Calculated properties

1. ScCu₂InO₄ [No. 12], uniaxially strained by -0.75% along [001]: r2SCAN (remark: doubtful) harmonic mean of the directional hole effective masses 3.514 m₀
2. In₃GaN₄ [No. 6], under biaxial strain of +1.5% in the (001) plane: GFN1-xTB (tight binding) ΔE vs. the undeformed cell 3.134 meV/atom, average in-plane stress (tensile positive) 2.044 GPa
3. MoSi2-type Cr₂Al: LDA atomic volume 11.9 Å³/atom
4. 2H delafossite copper gallium oxide: PET-OMAD-S (machine-learned potential) atomic volume 10.9 Å³/atom; vs expt.: CuGaO2 (R-3m): volume = 11.32 Å³/atom (diffraction)
5. W₃Ru₂Al₃ [No. 25]: PBEsol density of states N(E) averaged over approximately EF ± 0.2 eV 0.466 states/eV per atom
6. cubic perovskite barium titanate: PBEsol electron effective mass m* 0.56 m₀; vs expt.: BaTiO3 (phase not stated): electron mass = 10 m_e (smallest effective mass, slightly oxygen-deficient)
7. RuCu₂Al₆ [No. 63]: PBE (remark: doubtful: it includes the strain energy of another functional's geometry) total energy with respect to the I4/mmm-ordered phase -3.230 meV/atom
8. SiO2 [P6222], +3.6% shear strain between [0001] and [11-20]: HSE06@PBE calculated energy band gap 7.41 eV; vs expt.: unstrained SiO2 (quartz, P3121): band gap = 9.0 eV (approximate)
9. NbAg3 [Pm-3m]: PBE density of states N(E) averaged over approximately EF ± 0.2 eV 2.193 states/eV per atom, average electron speed at the Fermi level 1.765 10⁵ m/s
10. MnCoAgGe [No. 216]: PBEsol length of lattice vector a 5.998 Å, density ρ 9.059 g/cm3, average nearest-neighbor distance 2.597 Å
11. InGa₂As₃ [No. 156]: PBE length of lattice vector a 4.170 Å, c 10.24 Å, density ρ 5.155 g/cm3, average nearest-neighbor distance 2.517 Å
12. NbTa5C6 [P-3m1]: r2SCAN density ρ 13.30 g/cm3, average nearest-neighbor distance 2.228 Å, length of lattice vector a 3.155 Å, c 15.49 Å, average distance from the Nb site to its 6 nearest neighbors 2.249 Å
13. RuCo [No. 156], uniaxially strained by -0.8% along [0001]: MACE-MPA-0 (machine-learned potential) atomic volume 12.5 Å³/atom
14. Mg5STe4 [I4/mmm]: PET-MAD-S 1.6 (machine-learned potential) formation energy per atom -1.09 eV per atom
15. Pt₇Sb [No. 225]: PBE density ρ 19.01 g/cm3, average nearest-neighbor distance 2.842 Å, length of lattice vector a 8.040 Å, average distance from the Sb site to its 12 nearest neighbors 2.842 Å
16. SnSi₂ [No. 119]: MACE-MPA-0 (machine-learned potential) arithmetic mean of the Voigt and Reuss shear moduli 29.60 GPa, VRH-averaged elastic modulus E 77.98 GPa, C11 111.8 GPa, C12 41.35 GPa, C13 57.24 GPa, C33 105.4 GPa